Calculated properties

Q: What does PET-OMat-S (machine-learned potential) give for GaInLi2Te4 [No. 82]?
A: The stiffness matrix element C44 is 16.82 GPa, the Γ-point frequency of the computational cell's topmost phonon branch is 306.8 cm-1, the isotropic Poisson ratio (VRH) is 0.289, the polycrystalline longitudinal elastic wave velocity vl is 3.002 km s⁻¹, the polycrystalline transverse sound velocity is 1.634 km s⁻¹ and the elastic Debye temperature θD is 170.2 K.

Task: estimate the HSE06 hybrid DFT result for BGaNSb [No. 156] (+1.2% biaxial strain in the (0001) plane).
Answer: DOS near EF (about ±0.2 eV) 0.092 states/eV per atom

Q: What does SevenNet-l3i5 (machine-learned potential) give for Br2GeI2In2 [No. 12]?
A: The bulk modulus B0 is 12 GPa.

Task: estimate the DFT (PBEsol) result for CdMg2S4Zn [No. 38].
Answer: average electron effective mass 0.20 m_0

Q: What does TASK give for Cl6In2LaRb [No. 146] (+0.8% biaxial strain in the (10-10) plane)?
A: The computed energy band gap is 4.19 eV.

Task: estimate the rVV10 result for HfS6W2 [No. 162].
Answer: computed energy band gap 0.00 eV

Task: estimate the WC result for cubic CaSiO3 perovskite [Pm-3m].
Answer: computed energy band gap 3.95 eV

Q: What does MS2 give for VRu2Zn [Fm-3m] (at 10 GPa)?
A: The cell volume per atom is 12.7 Å³ per atom.

Task: estimate the GLLB-SC result for Al2GaN3 [No. 36].
Answer: computed lowest direct band-gap energy E_dir 5.346 eV
In experiments on Al2GaN3 (alloy, P63mc), the band gap is 4.87 eV (film, optical transmittance and reflectance).

Task: estimate the DFT-LDA result for AsBaO6Sb [No. 149] (at 16 GPa).
Answer: frequency of the lowest Γ-point optical mode (negative values denote imaginary frequencies) 90.79 cm-1

Task: estimate the r2SCAN meta-GGA result for Sc2AsPO6 [R3m].
Answer: density 3.371 g/cm^3, mean nearest-neighbour (NN) spacing 1.785 Å, lattice parameter a 5.704 Å, cell parameter along the c axis 15.31 Å, average distance d_avg from As to the 3 nearest atoms 1.799 Å and average distance d_avg from P to the 3 nearest atoms 1.652 Å

Q: What does GFN1-xTB (tight binding) give for W2S [P4/nmm] (remark: doubtful: it relaxed to a cell whose proportions differ from the given one's by over 8%)?
A: The frequency of the lowest Γ-point optical mode (negative values denote imaginary frequencies) is 72.00 cm-1.

Q: What does r2SCAN meta-GGA give for löllingite (iron diarsenide)?
A: The computed lowest direct band-gap energy E_dir is 0.670 eV.

Task: estimate the evGW0@r2SCAN result for double perovskite GeLa2MgO6.
Answer: computed energy band gap 7.82 eV

Q: What does HSE06 hybrid DFT give for Ti3Zn2Ga [P-3m1]?
A: The computed energy band gap is 0.00 eV.

Task: estimate the HISS result for Ba4InMg [No. 123].
Answer: computed energy band gap 0.00 eV